{"compound": "InHgCuTe3", "space_group": "P1, No. 1", "method": "r2SCAN", "volume [Å³/atom]": 32.0}
{"compound": "Mo2VNb5", "space_group": "C2, No. 5", "method": "r2SCAN", "incompressibility [GPa]": 197}
{"compound": "Pt3S4TeSe", "space_group": "Cm, No. 8", "method": "r²SCAN+D3(BJ)", "calculated band gap [eV]": 0.29}
{"compound": "Bi3Sr2", "space_group": "C2/m, No. 12", "method": "r2SCAN", "volume [Å³/atom]": 35.7, "lab value": "Bi3Sr2 (Pnna): volume = 35.03 Å³/atom (diffraction)"}
{"compound": "rock-salt MgSe", "space_group": "Fm-3m, No. 225", "method": "HSE06", "calculated Eg^dir [eV]": 3.559, "lab value": "MgSe (zincblende, F-43m): band gap = 4.0 eV"}
{"compound": "Sr2Rh3Zn", "space_group": "R-3m", "method": "PBEsol", "density of states within about 0.2 eV of the Fermi energy [states/eV per atom]": 0.949, "G_VRH [GPa]": 38.23, "E_Hill [GPa]": 102.2, "second-order elastic constant C11 [GPa]": 164.6, "second-order elastic constant C12 [GPa]": 89.98, "second-order elastic constant C13 [GPa]": 63.77}
{"compound": "W3Ti2", "space_group": "R-3m, No. 166", "system": "under biaxial strain of +2% in the (0001) plane", "method": "PBEsol", "volume [Å³/atom]": 15.9}
{"compound": "MgZnO2", "space_group": "R3m", "system": "at 6 GPa", "method": "HSE06+BSE", "index of refraction n at a wavelength of 589 nm accounting for electron-hole attraction": 1.996}
{"compound": "Al3ScGaN5", "space_group": "P1, No. 1", "method": "r2SCAN", "remark": "doubtful", "hole conductivity effective mass (directional harmonic mean) [m0]": 2.333}
{"compound": "HfZn6O8", "space_group": "Fm-3m, No. 225", "method": "SevenNet-l3i5 (machine-learned potential)", "aggregate compressional wave velocity VP [km/s]": 5.368, "transverse sound velocity vt of the polycrystalline aggregate [km/s]": 2.556, "Debye characteristic temperature from elastic data [K]": 382.8}
{"compound": "Zn3CdSe3Te", "space_group": "P3m1, No. 156", "method": "BEEF-vdW", "remark": "without LO-TO splitting", "highest optical phonon frequency at Γ [cm⁻¹]": 210}
{"compound": "Al2MgSe4", "space_group": "I-4, No. 82", "method": "r2SCAN", "CBM effective mass [m0]": 0.33}
{"compound": "In6GaSbAs6", "space_group": "R3m", "method": "PET-OMAD-S (machine-learned potential)", "lowest Γ-point phonon frequency excluding acoustic modes (imaginary reported as negative) [cm⁻¹]": 23.88}
{"compound": "Pt3YP", "space_group": "P4mm, No. 99", "method": "HSE06", "remark": "doubtful: it includes the strain energy of another functional's geometry", "formation enthalpy [eV per atom]": -1.19}
{"compound": "Ge3Ga3Sb3SeS2", "space_group": "P31m", "system": "+2% uniaxial strain along [11-20], other dimensions held", "method": "MACE-MPA-0+D3(BJ) (machine-learned potential)", "remark": "without LO-TO splitting", "highest optical phonon frequency at Γ [cm⁻¹]": 240}
{"compound": "Tl4SiGe3P4", "space_group": "Cm, No. 8", "method": "r²SCAN+SOC", "formation enthalpy [eV per atom]": 0.13}